Simulation summary

Within DFT-r2SCAN, InAlSeS2 [Cmc21] is found to have a calculated density of 3.90 g cm⁻³, a formation energy with respect to competing phases of 28 meV/atom and a cohesive energy per atom of 3.84 eV atom⁻¹. SnPtTe [Pca2₁, #29] was studied in DFT-r2SCAN, where its net magnetic moment μ equals 0.00 μ_B/atom. Within HSE06+D3, Ga2Te5 [C2/m] is found to have a theoretical lowest direct bandgap of 1.05 eV, a theoretical Eg (with SOC) of 0.83 eV, a calculated density of 6.24 g cm⁻³ and a formation energy with respect to competing phases of 13 meV/atom. Experiment gives Ga2Te5 (I4/m) a smallest direct gap of 1.36 eV (film, optical absorption corrected for scattering). Experiment gives Ga2Te5 (tetragonal, I4/m) a density of 5.85 g/cm³. Within r²SCAN, of the electrons alone, at long wavelengths, stillwellite-type LaGeBO₅ [P3₁, #144] is found to have a Δn of 0.033 and a refractive index (RI) of 1.860. In the lab, LaGeBO5 (phase not stated) shows a refractive index of 1.8201 (single crystal, at 589.3 nm, in the basal plane, 296 K, undoped). Within DFT-r2SCAN, the (100) surface plane of rock salt PaN is found to have a vacuum work function of 2.41 eV. Within r²SCAN+rVV10, the (411) surface of CdAs2 [I4122] is found to have a surface energy per unit area of 0.70 J/m2. Within DFT-r2SCAN, the (110) surface plane of Cd₂GeS₄ [I-4, #82] is found to have a surface energy per unit area of 0.53 J/m2. Within DFT-HSE06, In₂Zn₂O₅ [R3m, #160] is found to have a volume of 12.9 Å³/atom. Within Boltzmann equation in r²SCAN, PdLaSiH [P4/nmm, #129] (remark: without scattering by electrons; metallic, and in good metals electrons carry most of the heat; the lattice part leaves out scattering by electrons, so may be too high) is found to have a ratio of the largest to the smallest principal lattice thermal conductivity at 300 K calculated with r2SCAN of 1.58, a r2SCAN phonon thermal conductivity κph in the direction of poorest heat conduction at 300 K of 6.66 W/(m·K) and a directionally averaged lattice thermal conductivity κL at 300 K from the r2SCAN phonon BTE of 9.24 W/(m·K). AlIn₂N₃ [Cmc2₁, #36] (temperature: 300) was studied in Boltzmann equation in the hybrid HSE06, where its mean phonon thermal conductivity at 300 K from Boltzmann transport with the HSE06 hybrid functional equals 52.81 W/(m·K), its lowest principal lattice thermal conductivity (LTC) at 300 K from an HSE06 phonon BTE calculation equals 47.77 W/(m·K), its κph anisotropy ratio (max/min, 300 K, HSE06-BTE) equals 1.18, its average phonon linewidth-to-frequency ratio at 300 K from the Boltzmann transport equation with HSE06 equals 0.40 % and its ratio of coherences' conductivity κC to total lattice thermal conductivity at 300 K (Boltzmann equation, HSE06) equals 0.00 %. Within DFT-r2SCAN, MnGa2 [P4/mmm] is found to have a photon-energy span of the hyperbolic band of 0.00 eV, a C* of 8, a color coordinate L* of 72, an a* of 0.00, a b* (yellowness/blueness) of -8 and a minimum ħω_p over polarizations of 4.03 eV. AlZn₅Ni₆ [P2/m, #10] was studied in DFT-r2SCAN, where its E_f equals -0.32 eV atom⁻¹. Within DFT-r2SCAN, the (102) surface plane of Y₂B₄C [Immm, #71] is found to have a surface energy per unit area of 1.78 J/m2. K4MnBr6 [R-3c] was studied in Boltzmann equation in r²SCAN, where its mean fractional phonon linewidth at T = 300 K from r²SCAN Boltzmann transport calculations equals 8.70 %. Within DFT-r2SCAN, Mg₃Se₂S [Cc, #9] is found to have a calculated density of 2.91 g cm⁻³, a formation energy with respect to competing phases of 18 meV/atom and a cohesive energy per atom of 3.71 eV atom⁻¹. Within DFT-r2SCAN, Sn₂Au₁₅Sr₂ [R-3m, #166] is found to have a net magnetic moment μ of 0.00 μ_B/atom. TaTe₅ [Cmcm, #63] was studied in r²SCAN, from the Fermi surface, where its average plasma frequency ωp equals 3.58 eV. AlCdAsSe [Pmm2, #25] was studied in r²SCAN+rVV10, where its E_f equals -0.60 eV atom⁻¹. Within DFT-PBEsol, AlMgY₃ [Cmcm, #63] is found to have a shear modulus of 36 GPa and a Young's modulus of 87 GPa. MgMnTe2 [P-4m2] was studied in r²SCANh, where its net magnetic moment μ equals 0.00 μ_B/atom. Sr2Bi2Te5 [P-3m1] was studied in AMSET without the carriers' screening of phonons (r²SCAN's bands fitted to HSE06's, with spin-orbit coupling), where its Fröhlich scattering fraction for electrons in the impurity-free crystal at 600 K equals 98 %, its n-type power factor anisotropy at 600 K (AMSET, best-axis peak over worst-axis value at the same doping) equals 77.1, its n-type PF_max at 600 K (AMSET, best axis) equals 2.8 μW/(cm K²), its electrical conductivity at an electron concentration of 10¹⁹ cm⁻³ and 600 K (AMSET) equals 89 S/cm and its AMSET carrier mobility at an n-type doping level of 10¹⁹ cm⁻³ and T = 600 K equals 52 cm² V⁻¹ s⁻¹. Zn3MoN4 [Pmn21] was studied in HSE06 with spin-orbit coupling where it matters, at 300 K, where its hole density-of-states effective mass (HSE06) equals 1.35 m₀. The (110) surface plane of In₄RhPr [Cmcm, #63] was studied in r²SCAN+rVV10, where its surface energy per unit area equals 1.26 J/m2. Within r²SCAN's bands fitted to HSE06's (with spin-orbit coupling), Al₂BiSe₄ [P4/nnc, #126] is found to have a band-gap energy of the bands employed, from HSE06 with spin-orbit coupling (SOC) of 2.13 eV.